Computed values

When an atomically thin sheet of ordered W<sub>0.5</sub>Mo<sub>0.5</sub>Te<sub>0.5</sub>S<sub>1.5</sub> is calculated with PBEsol, the mixing energy relative to isostructural WMoTe<sub>4</sub> and WMoS<sub>4</sub> sheets is -39.09 meV atom⁻¹. We ran MACE-MPA-0+D3(BJ) (machine-learned potential) on a (100) slab of orthorhombic ordered InP<sub>0.4</sub>As<sub>0.4</sub>Sb<sub>0.2</sub> in Imm2 (film thickness 8.7 Å) and found that its surface energy γ is 0.64 J/m². When cubic SrTiO<sub>3</sub> is calculated with LAK, the V/N is 12.2 A^3/atom. Measurements on SrTiO3 (Pm-3m) find a volume of 11.91 Å³/atom (diffraction). When rhombohedral ordered In<sub>0.5</sub>Ga<sub>0.5</sub>S in R3m is calculated with PBE+D3(BJ), the V/N is 23.7 A^3/atom. When monoclinic ordered Sn<sub>0.25</sub>Ge<sub>0.75</sub>S<sub>0.375</sub>Se<sub>0.625</sub> in Pm is calculated with rev-vdW-DF2, the mean interlayer distance is 11.18 Å. When an atomically thin sheet of ordered Sn<sub>0.75</sub>Ge<sub>0.25</sub>Te<sub>0.75</sub>S<sub>0.25</sub>Se is calculated with PBEsol (remark: doubtful), the E<sub>vac</sub> − E<sub>F</sub> is 4.98 eV. When a Cd atom occupying a Na lattice site (Cd<sub>Na</sub>) in cubic NaZnH<sub>3</sub> in Pm-3m (site fraction 1/8) is calculated with PBEsol, the ΔE<sub>sub</sub> is 2.72 eV. When trigonal ordered Sn<sub>0.125</sub>Ge<sub>0.75</sub>Si<sub>0.125</sub> in P3m1 is calculated with r2SCAN, the unit-cell parameter a is 4.061 Å and the c-axis length is 13.37 Å. When a (10-10) slab of 2H-SiC in P6<sub>3</sub>mc (H-capped slab of thickness 10.7 Å) is calculated with r2SCAN, the E<sub>surf</sub> with the bulk solid and H<sub>2</sub> molecules as reference states is 0.013 J/m². When the (010) surface of BiSeI in Pnma (8.5 Å film) is calculated with r2SCAN, the surface energy γ is 0.25 J/m². When a (100) slab of orthorhombic Sr<sub>2</sub>PdO<sub>3</sub> in Immm (film thickness 3.6 Å) is calculated with HSE06@PBE, the E<sub>vac</sub> − E<sub>VBM</sub> is 2.96 eV. We ran MACE-MPA-0 (machine-learned potential) on Pb2TiSnO6 in R3m and found that its V/N is 13.5 A^3/atom. When a (100) slab of monoclinic Ti<sub>3</sub>Ta<sub>2</sub>NbC<sub>6</sub> in C2/m (film thickness 4.7 Å) is calculated with r2SCAN, the E<sub>vac</sub> − E<sub>F</sub> is 4.04 eV. We ran PBEsol on LaRu2P2 in I4/mmm and found that its formation energy is -1.09 eV atom⁻¹. When orthorhombic ordered PtSi<sub>0.5</sub>Ge<sub>0.5</sub> in Pmc2<sub>1</sub> is calculated with MACE-MPA-0 (machine-learned potential), the V/N is 16.0 A^3/atom. We ran GFN1-xTB (tight binding) on monoclinic ordered In<sub>0.5</sub>Al<sub>0.25</sub>Ga<sub>0.25</sub>P<sub>0.75</sub>As<sub>0.25</sub> in Cm and found that its VRH shear modulus G is 25.98 GPa, its modulus of elasticity (Hill average) is 69.29 GPa, its E<sub>mix</sub> (ref. In<sub>2</sub>Ga<sub>2</sub>P<sub>3</sub>As and In<sub>2</sub>Al<sub>2</sub>P<sub>3</sub>As, both Cmm2) is -18.28 meV atom⁻¹, its ν<sub>H</sub> is 0.334, its Vickers hardness (empirical model) is 3.922 GPa and its v<sub>L</sub> (polycrystal) is 4.925 km s⁻¹.